Calculated properties

Crystal  Symmetry  Case  experimental value  Theory  Remark  Result
monoclinic K3In4Bi4(11-3)  C2/m  -  -  r²SCAN+rVV10  -  surface energy 0.40 J/m2
orthorhombic Y2SnSe  Cmcm  -  -  the Boltzmann equation for a metal (r²SCAN, scaled by Ziman's formula, with PBEsol's spin-orbit correction)  -  phonon-limited resistivity at 77 K by Ziman's formula in r2SCAN, with any correction for spin-orbit coupling 12.19 μΩ cm
spinel zinc ferrite  -  temperature: 300  thermal conductivity = 0.04 W/(cm K) (ceramic, 300 K, sintered at 1300 C, longitudinal heat flow), thermal conductivity = 6.28 W/(m K) (normal spinel, 298 K, approximate value)  r²SCAN+U  without scattering by spins  lattice thermal conductivity in its best direction at 300 K by the Boltzmann equation in r2SCAN+U 19.84 W/(m K); mean lattice thermal conductivity with one isotope of each element at 300 K by the Boltzmann equation in r2SCAN+U 20.07 W/(m K); lattice thermal conductivity along a at 300 K by the Boltzmann equation in r2SCAN+U 19.84 W/(m K); lattice thermal conductivity along b at 300 K by the Boltzmann equation in r2SCAN+U 19.84 W/(m K); lattice thermal conductivity along c at 300 K by the Boltzmann equation in r2SCAN+U 19.84 W/(m K)
orthorhombic CoAl6  Cmcm  -  -  DFT (r2SCAN)  -  redness a* less yellowness b* -3.2
tetragonal LaIn5  P4/mmm  -  -  r²SCAN, with independent particles  -  film's extinction coefficient k at 248 nm 2.48; film's refractive index n at 248 nm 0.87
hexagonal lithium peroxide  P63/mmc  -  optical gap = 3.0 eV (powder, 295 K, UV/Vis diffuse reflectance)  HSEsol  -  calculated band gap 4.74 eV
C14 ScFe2  P63/mmc  (10-11) surface  -  DFT (r2SCAN)  -  work function 3.25 eV
alpha-antimony trioxide  -  -  -  a photodiode's simulation (drift-diffusion, with HSE06's gap and carriers and r²SCAN's spectrum)  for evenly absorbed light, since the calculation absorbs none  photodiode bandwidth 0.78 GHz; saturation current density 205.2 A/cm²
rhombohedral Cu3ScS3  R-3  -  -  DFT (r2SCAN)  without LO-TO splitting  highest zone-center phonon frequency 334 cm-1
orthorhombic KEr4Ge4(001)  Pnma  -  -  DFT (r2SCAN)  -  surface energy 0.83 J/m2
Zn3Al2Te6  C2  (041) surface  -  r²SCAN+rVV10  -  surface energy 0.54 J/m2
tetragonal Mn2Ga5  P4/mbm  -  -  DFT (r2SCAN)  -  density 7.32 g/cm³; energy above competing phases 18 meV/atom; cohesive energy 3.10 eV/atom; states at Fermi level 0.35 per eV per atom
hexagonal Zr6CoAl2  P-62m  -  -  DFT (r2SCAN)  -  shear modulus 58 GPa; Young's modulus 148 GPa
monoclinic Sc6TeSe2  P21/c  -  -  phonons alone in r²SCAN, at 300 K  -  mean free path of electrons at 300 K in r2SCAN 2.0 nm
hexagonal MnAl2Si(11-20)  P63/mmc  -  -  DFT (r2SCAN)  -  work function 4.44 eV
rhombohedral Y2CS  R-3m  -  -  DFT (r2SCAN)  -  lattice thermal conductivity in its best direction at 300 K by the Boltzmann equation in r2SCAN 13.29 W/(m K); rise in the lattice thermal conductivity in r2SCAN at 300 K with one isotope of each element 0.6 %